First-principles data

HfZr3C4 (space group Cmmm), Y substituting for Hf, under -2.4% of biaxial strain in the (110) plane, 1 in 4
functional: PBEsol
DOS near E_F (about ±0.4 eV): 0.160 states/eV per atom

InBi (space group P63/mmc)
functional: LDA
DOS near E_F (about ±0.4 eV): 0.627 states/eV per atom

TaNb5As6 (space group P-6m2, #187), neutral As-site vacancy (site 3 of 3), 36-site supercell
functional: r2SCAN
DOS near E_F (about ±0.4 eV): 0.309 states/eV per atom

CaMnSi (space group P4/nmm, #129)
functional: RPBE
DOS near E_F (about ±0.4 eV): 0.695 states/eV per atom
spin polarization around the Fermi energy: -20.16 %
maximum site-projected spin moment: 2.090 μ_B
observed: ordered moment 3.3 μB (for Mn, roughly, by neutron diffraction)

SrZrPd4Ga4 (space group Cmm2, #35)
functional: PBE
DOS near E_F (about ±0.4 eV): 0.592 states/eV per atom

IrNiSi2 (space group Pmn2_1, #31), Pt substituting for Ni, x_Pt = 25%
functional: PBE
DOS near E_F (about ±0.4 eV): 0.212 states/eV per atom

Li2RhPtGa4 (space group R-3m, #166), (0001) biaxial strain ε = +2% (a {111} plane of the underlying cubic structure)
functional: RPBE
DOS near E_F (about ±0.4 eV): 0.328 states/eV per atom

HfZr3CN3 (space group Amm2, #38)
functional: r2SCAN
DOS near E_F (about ±0.4 eV): 0.274 states/eV per atom
Hf4CN3–Zr4CN3 mixing energy (Cmmm endmembers as reference): -5.311 meV atom⁻¹

InMnH3 (space group R3m, #160), Fe substituting for Mn, x_Fe = 25%
functional: r²SCAN+rVV10
DOS near E_F (about ±0.4 eV): 0.212 states/eV per atom
spin polarization around the Fermi energy: 24.05 %
total magnetization of the cell: 4.816 μ_B
maximum site-projected spin moment: 1.476 μ_B

MnPd2 (space group Pnma, #62), neutral Pd-site vacancy (site 1 of 2), 24-site supercell
functional: PBEsol
DOS near E_F (about ±0.4 eV): 0.520 states/eV per atom
total magnetization of the cell: 0.028 μ_B
maximum site-projected spin moment: 3.827 μ_B

CsCl-type ruthenium aluminide, neutral Ru-site vacancy, 32-site supercell
functional: TPSS
DOS near E_F (about ±0.4 eV): 0.695 states/eV per atom

VWO4 (space group Pc, #7)
functional: revPBE
DOS near E_F (about ±0.4 eV): 0.363 states/eV per atom
spin polarization around the Fermi energy: 0.92 %
maximum site-projected spin moment: 1.591 μ_B

TaMo (space group Cmmm, #65), neutral Ta-site vacancy, 32-site supercell
functional: r²SCAN+SOC
DOS near E_F (about ±0.4 eV): 0.713 states/eV per atom

Ba3TaTi2O9 (space group P-3m1, #164), F substituting for O (next to 2 Ti), 1 in every 18 substituted
functional: PBE
DOS near E_F (about ±0.4 eV): 0.268 states/eV per atom

Hf2S (dihafnium sulfide) (space group P6_3/mmc, #194), N substituting for S, 1 in every 8 substituted
functional: PBE
DOS near E_F (about ±0.4 eV): 0.402 states/eV per atom

PbGe2Si3C3Sn3 (space group Cm, #8)
functional: MS2
DOS near E_F (about ±0.4 eV): 0.223 states/eV per atom

Se (space group Pm-3m), S substituting for Se, 1 in 64
functional: r2SCAN
DOS near E_F (about ±0.4 eV): 0.491 states/eV per atom

Ti4AlGeC2 (space group P-6m2, #187), In substituting for Ge, 1 in every 4 substituted
functional: WC
DOS near E_F (about ±0.4 eV): 0.363 states/eV per atom

HfC (hafnium monocarbide) (space group I4/mmm, #139), ε_biaxial = +0.5%, strain plane (001)
functional: PBEsol
remark: doubtful
DOS near E_F (about ±0.4 eV): 0.142 states/eV per atom

SrRh2 (space group Fd-3m, #227)
functional: r2SCAN
DOS near E_F (about ±0.4 eV): 1.076 states/eV per atom

Si3C (space group R-3m, #166)
functional: LDA
DOS near E_F (about ±0.4 eV): 0.203 states/eV per atom

Ni (nickel) (space group Fm-3m, #225), substitutional In, x_In = 6.25%
functional: LDA
DOS near E_F (about ±0.4 eV): 1.455 states/eV per atom
spin polarization around the Fermi energy: -56.32 %
maximum site-projected spin moment: 0.544 μ_B

Cd6S5Se (space group P-3m1, #164)
functional: PBEsol
remark: doubtful
DOS near E_F (about ±0.4 eV): 0.097 states/eV per atom

CaCuP (space group P6_3/mmc, #194)
functional: r2SCAN
remark: doubtful
DOS near E_F (about ±0.4 eV): 0.086 states/eV per atom